Computed values

Cs1 La1 Te3 Zn1 (Cmcm, No. 63) / r2SCAN-L / calculated E_gap 1.86 eV [lab value: band gap 2.12 eV (orthorhombic, approximate)]
rutile-type RuO2 / LDA / cell volume per atom 10.1 Å3/atom [lab value: volume 10.46 Å³/atom (diffraction)]